L12 Pt$_{3}$Sn [Pm$\bar{3}$m, No. 221], +2% isotropic strain within the (001) plane
functional: DFT (PBEsol)
volume per atom: 16.3 A^3/atom
experimental value: unstrained Pt3Sn (Pm-3m): volume = 16.00 Å³/atom (diffraction)